Simulation summary

MgCdO2 [R3m]; HSE06; calculated VBM–CBM gap 2.15 eV
PdNi4 [I4/m]; r2SCAN; calculated VBM–CBM gap 0.00 eV
Ti$_{2}$N (dititanium nitride) [Cmcm, #63]; PBEsol+DMFT; calculated VBM–CBM gap 0.00 eV
InVO$_{4}$ (indium vanadate) [Cmcm, #63]; PBEsol0; calculated VBM–CBM gap 5.38 eV
Bi$_{2}$ZrO$_{5}$ [Cmc2$_{1}$, #36]; LC-ωPBE; calculated VBM–CBM gap 8.62 eV
GeHfO4 [Cmmm]; HSE06; calculated VBM–CBM gap 3.39 eV
Ti$_{4}$Ni$_{4}$In$_{2}$BiSb [I-4, #82], -0.5% equibiaxial strain in (001); HSE06; calculated VBM–CBM gap 0.56 eV
Sr$_{2}$Pb$_{4}$Sb$_{3}$As [Cm, #8]; HLE16; calculated VBM–CBM gap 0.31 eV
NbAsO$_{5}$ (niobium oxide arsenate) [P4/n, #85]; HSE06; calculated VBM–CBM gap 4.83 eV
Zn$_{2}$Sn$_{2}$AsSb$_{3}$ [C2, #5]; r2SCAN+D3(BJ)+SOC; calculated VBM–CBM gap 0.00 eV
MnGa [Pm-3m, #221]; HISS; calculated VBM–CBM gap 0.00 eV
AgGaS$_{2}$ (silver gallium sulfide) [C2/m, #12]; PBE0; calculated VBM–CBM gap 2.42 eV; vs experiment: AgGaS2 (I-42d): band gap 2.67 eV (powder, UV-visible diffuse reflectance)
Fr$_{2}$CdH$_{4}$ [I4/mmm, #139]; DD-r2SCANH; calculated VBM–CBM gap 3.16 eV
Ag$_{4}$BC [P4/mmm, #123]; r2SCAN+rVV10; calculated VBM–CBM gap 0.00 eV
KNa$_{2}$Sb [Fm-3m, #225], -0.8% equibiaxial strain in (001); HSE06@PBE; calculated VBM–CBM gap 1.48 eV; vs experiment: unstrained KNa2Sb (Fm-3m): band gap 1.0 eV
β-mercury sulfide [F-43m, #216]; r2SCAN+D3(BJ); calculated VBM–CBM gap 0.00 eV; vs experiment: HgS (F-43m): optical gap 0.54 eV (film, absorption edge from transmission and reflection)
CoCuAl2 [Pmc21]; HSE06; calculated VBM–CBM gap 0.00 eV
YTeF [P4/nmm]; PBEsol; calculated VBM–CBM gap 0.00 eV
ScGa$_{3}$N$_{3}$As [P3m1, #156]; HSE06; calculated VBM–CBM gap 0.00 eV
BaCaAs2 [P-6m2]; HISS; calculated VBM–CBM gap 0.77 eV
Li$_{2}$InAlS$_{2}$Se$_{2}$ [P1, #1]; r2SCAN+SOC; calculated VBM–CBM gap 2.97 eV
Cs$_{2}$CaCd$_{2}$S$_{4}$ [C2/m, #12], uniaxial strain ε = -1.2% along [100]; HSE06; calculated VBM–CBM gap 2.99 eV
ScNbO$_{4}$ (scandium niobate) [Pnc2, #30]; evGW@r2SCAN; calculated VBM–CBM gap 5.87 eV; vs experiment: ScNbO4 (P2/c): optical gap 4.8 eV (from a fit with excitons, not a Tauc plot, at room temperature, by diffuse reflectance, on a powder)
MgCd$_{5}$Se$_{6}$ [R3, #146]; AM05; calculated VBM–CBM gap 0.91 eV
BaSrZnSi [R3m, #160]; LDA; calculated VBM–CBM gap 0.00 eV
MgIr2Sn2 [P-3m1], -0.75% biaxial strain in the (11-20) plane; OFR2; calculated VBM–CBM gap 0.00 eV
C$_{6}$N$_{4}$ (tetracyanoethylene) [P2$_{1}$/c, #14], at a pressure of 1 GPa; HSEsol; calculated VBM–CBM gap 2.86 eV
Hf$_{2}$ZrTi$_{3}$N$_{6}$ [C2/m, #12], +1.6% strain along [100], no Poisson relaxation; PBEsol; calculated VBM–CBM gap 0.00 eV
Ru$_{3}$Ni [Pmm2, #25]; OFR2; calculated VBM–CBM gap 0.00 eV
Cs$_{2}$CaH$_{2}$F$_{2}$ [I4/mmm, #139], at a pressure of 4 GPa; PBEsol; calculated VBM–CBM gap 3.28 eV
Al$_{4}$B$_{2}$N$_{4}$AsP [Cm, #8]; HSE06; calculated VBM–CBM gap 1.37 eV
BaCu$_{2}$S$_{2}$ [P-3m1, #164]; DD-RSH-CAM; calculated VBM–CBM gap 2.54 eV; vs experiment: BaCu2S2 (phase not stated): band gap 2.3 eV